Compound  Space group  Functional  Mean atomic volume [A^3/atom]  measured
monoclinic C10Cl8  P2_1/c  rVV10  17.8  volume = 17.53 Å³/atom (100 K, diffraction)
Al3In3Sb4As2  P3m1  r²SCAN  30.0  -